Calculated properties

| formula | space group | system | functional | remark | result | measured |
|---|---|---|---|---|---|---|
| Bi<sub>2</sub>Cs | Fd-3m | - | DFT-PBE | doubtful | density of states within about 0.2 eV of the Fermi level 0.724 states/eV per atom | - |
| GaIn<sub>3</sub>Br<sub>3</sub> | Pm-3m | - | DFT-PBE | - | formation energy -0.5 eV per atom | - |
| w-boron nitride | - | +1.6% biaxial strain in the (10-10) plane | non-SCC DFTB (tight binding) | - | volume 7 Å³ per atom | unstrained BN (F-43m): volume 5.91 Å³/atom (diffraction) |
| Cr<sub>3</sub>NbC<sub>4</sub> | C2/m | spins ferromagnetic | rev-vdW-DF2 | - | magnetic moment 0.5 μB per atom | - |
| 6H-carborundum | - | +1.6% biaxial strain in the (0001) plane, other dimensions held | DFT-PBE | - | electron effective mass 0.49 electron masses | unstrained SiC (6H, P63mc): electron mass 0.69 m_e |
| NbTiSr<sub>2</sub>O<sub>6</sub> | P4/mmm | - | DFT-PBE | - | volume 13 Å³ per atom | - |
| GaInBi<sub>2</sub>O<sub>6</sub> | P-6m2 | on the lattice of Y2InGaO6 | DFT-r2SCAN | - | computed band gap 1.6 eV | - |
| NbTaO<sub>5</sub> | Pmm2 | +1% biaxial strain in the (100) plane | HSE06@PBE | - | computed smallest direct gap 4.514 eV | - |
| CsRbCl8 | Pc | -1.5% biaxial strain in the (100) plane | HSE06@PBE | - | computed smallest direct gap 3.846 eV | - |
| ZrPtP2F2 | Pm | - | PBE+D3(BJ) | - | volume 18 Å³ per atom | - |
| AlInScN<sub>3</sub> | P3m1 | - | DFT-PBEsol | - | elastic constant C13 99.81 GPa; elastic constant C33 439.1 GPa; elastic constant C44 112.4 GPa; Poisson's ratio (Hill average) 0.251; longitudinal speed of sound in a polycrystal 8.043 km/s; transverse speed of sound in a polycrystal 4.637 km/s | - |
| NiFe<sub>3</sub>Si | P2<sub>1</sub>3 | +3.6% biaxial strain in the (001) plane | SevenNet-l3i5 (machine-learned potential) | - | energy relative to the unstrained cell 19.87 meV/atom; mean in-plane stress, positive in tension 7.587 GPa | - |
| rhombohedral KO<sub>3</sub>I | - | - | DFT-PBEsol | - | volume 17 Å³ per atom | KO3I (P1): volume 17.76 Å³/atom (diffraction) |
| Cd<sub>3</sub>Se<sub>4</sub> | C2/m | - | DFT-PBEsol | - | mean distance from the Cd site to its first shell of neighbours 3.030 Å | - |
| PtHfTe<sub>4</sub> | P2/m | - | LAK | - | density of states within about 0.2 eV of the Fermi level 0.208 states/eV per atom | - |
| GeSi<sub>3</sub>C<sub>3</sub>Sn | R3m | +1% uniaxial strain along [1-100] | DFT-PBEsol | - | lattice constant a 3.358 Å; lattice constant c 34.47 Å; density 4.640 g/cm³; mean distance to the nearest neighbour 1.982 Å; shortest distance from Sn to its first shell of neighbours 2.105 Å; longest distance from Sn to its first shell of neighbours 2.228 Å | - |